Simulation summary

Formula  Symmetry  Theory  Volume [Å³ per atom]  measured
NaAlSi2C3  P6_3/mmc, no. 194  r2SCAN+rVV10  11  -
La2In  Cmmm, no. 65  r2SCAN meta-GGA  32  -
Ti3PdO  Pm-3m, no. 221  r2SCAN meta-GGA  14  -
Ba3PdN  Cmcm  DFT (PBEsol)  29  -
Tl2TiO3  Pnma, no. 62  r2SCAN+rVV10  19  -
E-type terbium disilicate  Pnma, no. 62  r2SCAN meta-GGA  13  Tb2Si2O7 (P-1): volume = 12.14 Å³/atom (diffraction)
Ba3CaMoO7  P21  r2SCAN meta-GGA  17  -
Ca4Rh6TlP6  Im-3m, no. 229  r2SCAN meta-GGA  17  -
YAg3Al2  P6/mmm  r2SCAN meta-GGA  19  -
Cs2LiAlCl6  Fm-3m, no. 225  r2SCAN meta-GGA  26  -
NdAgBi2  P4/nmm, no. 129  r2SCAN+rVV10  27  -
CsCl-type potassium hydride  Pm-3m, no. 221  rev-vdW-DF2  19  KH (Fm-3m): volume = 23.15 Å³/atom (diffraction)
Na2GaAlSi2O8  P-4, no. 81  r2SCAN meta-GGA  13  -
LiLaPd2  Fm-3m  r2SCAN meta-GGA  20  -
Na2ZnBr4  Pmn2_1, no. 31  DFT (PBEsol)  30  Na2ZnBr4 (Pnma): volume = 29.81 Å³/atom (diffraction)
BaCuP  I4_1md, no. 109  r2SCAN+rVV10  23  -
PdCuH  P4/mmm, no. 123  DFT (PBEsol)  10  -
NaSnSb  P6_3mc, no. 186  r2SCAN+rVV10  31  -
tetragonal silicon disulfide  -  HSE06 hybrid DFT  23  volume = 21.34 Å³/atom (diffraction)
Pd2PtTl  I4/mmm, no. 139  r2SCAN meta-GGA  17  -
SrMgPd  P-62m, no. 189  r2SCAN meta-GGA  25  -
V5BeB3P3  P3m1, no. 156  r2SCAN+rVV10  11  -
CaSeO2  P-1, no. 2  optB86b-vdW  16  -
BaMgSbAs  Imm2  r2SCAN+rVV10  29  -
YPtP  P-6m2, no. 187  HSE06 hybrid DFT  19  -
Zr2SeBr5  Amm2, no. 38  rev-vdW-DF2  31  -
RhPb2  I4/mmm, no. 139  r2SCAN+rVV10  23  RhPb2 (I4/mcm): volume = 21.64 Å³/atom (diffraction)
PbPoO3  P4_1, no. 76  r2SCAN meta-GGA  17  -
PbY2I2  P-3m1, no. 164  r2SCAN+rVV10  36  -
ZrNi2Pt  Cmcm, no. 63  r2SCAN meta-GGA  14  -
ZrTe2  Fd-3m  r2SCAN meta-GGA  32  -
Ca2La3Ge3  P6_3/mcm, no. 193  r2SCAN meta-GGA  29  -